Computed values

* Ru3Al2Ge2 (space group I4/mmm): DFT-r2SCAN calculated band gap Eg 0.0 eV
* Si2BP (space group I-42d), (001) surface: DFT-r2SCAN (remark: may be polar) surface energy γ 1.8 J/m²
* CaNiP2O7 (space group P21/c): r²SCAN+U cell volume per atom 12 Å³ per atom; vs measured: CaNiP2O7 (P-1): volume 11.32 Å³/atom (diffraction)
* PrOs4As12 (space group Im-3): DFT-r2SCAN modulus of elasticity in shear 89 GPa, Young modulus 222 GPa
* CoFe4Se4 (space group I4/m): DFT-r2SCAN bulk modulus B 68 GPa
* Zn7PdTa16O48 (space group C2/m): r²SCANh D_calc 8.50 g/cm^3, formation energy with respect to competing phases 23 meV/atom
* Ba2HfS4 (space group I4/mmm): r²SCAN+rVV10 formation energy -2.3 eV atom⁻¹
* TlAg16Ga7B8O32 (space group I-4): r²SCANh formation energy -1.4 eV atom⁻¹